First-principles data

PET-OMAD-S (machine-learned potential) gives ZrLuGe [P4/nmm, tetragonal] a second-order elastic constant C44 of 18.87 GPa, a ν_H of 0.333, a longitudinal wave speed c_L in a polycrystal of 3.785 km s⁻¹, a polycrystalline shear wave velocity of 1.894 km s⁻¹ and a Debye characteristic temperature from elastic data of 227.9 K.

DFT (PBEsol) predicts that Zn2SrBa3P2Sb2 [Pm, monoclinic] has a formation energy of -0.9 eV atom⁻¹.

HSE06 hybrid DFT gives Al3CuAu2Y3 [P-62m, hexagonal] a density of electronic states g(E) within roughly 0.2 eV on either side of the Fermi level of 0.339 states/eV per atom.

HSE06 hybrid DFT gives Ti2RuMoN2 [Imm2] a calculated E_gap of 0.0 eV.

DD-RSH-CAM predicts that AgLiC2 [P-6m2, hexagonal] has a calculated E_gap of 3.5 eV.

TM predicts that Al2Ga2SnAs2Se [C2] has a formation energy of -0.2 eV atom⁻¹.

DFT (PBEsol) predicts that GaAlAsSb [R3m] (+1.5% shear strain between [11-20] and [0001]) has a lowest q = 0 optical phonon frequency ν_opt (minus sign if imaginary) of 38.34 cm^-1.

rSCAN predicts that GaPd2La [R-3m, rhombohedral] has a formation energy of -0.9 eV atom⁻¹.

r2SCAN meta-GGA gives MgCaLi2Br4Cl2 [P1, triclinic] (uniaxial [010] strain of +2%) a unit-cell edge length a of 6.692 Å, a b-axis lattice constant of 6.938 Å, a lattice constant c of 7.348 Å, a D_calc of 3.117 g cm⁻³, an average distance from each atom to its closest neighbor of 2.565 Å and a d_min(Ca–first shell) of 2.706 Å.

DFT (PBEsol) predicts that Ir2TiCaGe [I-4m2, tetragonal] has an in-plane ρ_0 × λ (⊥ c) of 14.53 10⁻¹⁶ Ω m², a ρλ figure of merit for c-axis transport of 14.63 10⁻¹⁶ Ω m², a ν_H of 0.389, a longitudinal wave speed c_L in a polycrystal of 4.355 km s⁻¹, a polycrystalline shear wave velocity of 1.854 km s⁻¹ and a Debye characteristic temperature from elastic data of 237.3 K.

HSE06 hybrid DFT gives LiPtTi4 [P4/mmm, tetragonal] (remark: doubtful: it relaxed to a cell whose proportions differ from the given one's by over 8%) a lowest q = 0 optical phonon frequency ν_opt (minus sign if imaginary) of 82.72 cm^-1.

v2-sregTM gives BiYK2Te4 [P2/m, monoclinic] a directional harmonic mean hole mass ⟨1/m_h*⟩⁻¹ of 0.633 mₑ.

DFT (PBEsol) gives chalcopyrite magnesium silicon nitride a static relative permittivity of 9. Experimentally, MgSiN2 (Pna21) has a static permittivity of 10 (powder).

DFT-LDA predicts that LiSiNO [Pmmn] (on the lattice of LiTiNO) has an ε_∞ (isotropic average) of 4.524 and a directionally averaged long-wavelength refractive index of 2.127.

DFT (PBEsol) predicts that Zn3FeZr2 [R-3m, rhombohedral] has a second-order elastic constant C33 of 218.3 GPa, a second-order elastic constant C44 of 83.06 GPa, a max. Γ phonon freq. (computed cell) of 311.4 cm^-1, a maximum spin magnetic moment on a single atom of 1.729 μB, a ν_H of 0.268 and a longitudinal wave speed c_L in a polycrystal of 5.225 km s⁻¹.

DFT (PBEsol) predicts that Sc3Sb2Se [P-3m1] (on the lattice of Y3Sb2Se) has a density of electronic states g(E) within roughly 0.2 eV on either side of the Fermi level of 0.461 states/eV per atom, an isotropically averaged Drude plasma energy of 3.083 eV, an intraband plasma energy for polarisation parallel to the basal plane of 3.292 eV, a free-carrier plasma energy in the c direction of 2.617 eV, a mean ρ_0 × λ over crystal directions of 25.13 10⁻¹⁶ Ω m² and an in-plane ρ_0 × λ (⊥ c) of 22.22 10⁻¹⁶ Ω m².

r2SCAN+D3(BJ) predicts that InSiTe3 [P-31m, trigonal] has a formation energy of -0.3 eV atom⁻¹.

r2SCAN meta-GGA predicts that AuRb4I3 [Cmmm, orthorhombic] has a distance from gold to the furthest atom in its first coordination sphere of 3.591 Å.

HSE06 hybrid DFT predicts that Ti5Ir3 [P4/mmm] has a calculated E_gap of 0.0 eV.

r2SCAN meta-GGA predicts that paramontroseite vanadium dioxide (-1% biaxial strain parallel to (001)) has a lowest q = 0 optical phonon frequency ν_opt (minus sign if imaginary) of 74.08 cm^-1.

DFT-LDA predicts that Ni2CoCr [P4/mmm, tetragonal] (remark: doubtful) has a density of electronic states g(E) within roughly 0.2 eV on either side of the Fermi level of 1.247 states/eV per atom, an average electron speed at the Fermi level of 2.026 10⁵ m/s, a degree of spin polarisation around E_F of 76.91 % and a maximum spin magnetic moment on a single atom of 1.639 μB.

r2SCAN+SOC predicts that BaScPt2Zn [I-4m2] has a density of electronic states g(E) within roughly 0.2 eV on either side of the Fermi level of 0.562 states/eV per atom.

rev-vdW-DF2 gives In2LaSbTe6 [Pm, monoclinic] (remark: doubtful: it includes the strain energy of another functional's geometry) a formation energy of -0.5 eV atom⁻¹.

DFT-LDA predicts that alpha-quartz silica [P3_221, trigonal] has a formation energy of -3.2 eV atom⁻¹. When it is measured, the formation enthalpy is -217 kcal/mol (α-quartz).

DFT-LDA predicts that Ag4C2S5O [P1, triclinic] (remark: doubtful: it includes the strain energy of another functional's geometry) has an Ag2CO3–Ag2CS3 mixing energy (P21/m endmembers as reference) of 5.734 meV/atom.

DFT (PBEsol) predicts that Ti4TaCo3 [P4/mmm] (-0.8% uniaxial strain along [110]) has a lowest q = 0 optical phonon frequency ν_opt (minus sign if imaginary) of 67.43 cm^-1.

r2SCAN meta-GGA predicts that Hg2SeTe [Pmm2, orthorhombic] has a mean atomic volume of 32 Å^3/atom.

r2SCAN meta-GGA gives Al2CuBa [R-3m, rhombohedral] (constrained to the BaPtAl2 lattice) a calculated E_gap of 0.0 eV.

PET-MAD-S 1.6 (machine-learned potential) predicts that KBiSeTe [R3m] has a formation energy of -0.8 eV atom⁻¹.

HSE06 hybrid DFT gives MoHf2SiC4 [P3m1, trigonal] (+2.25% strain along [1-100], no Poisson relaxation) a calculated E_gap of 0.0 eV.

r2SCAN meta-GGA gives AuRhWV [Pmmm, orthorhombic] a calculated E_gap of 0.0 eV.

DFT (PBEsol) predicts that Sn2CdBeAs4 [I-42m, tetragonal] has a formation energy of -0.1 eV atom⁻¹.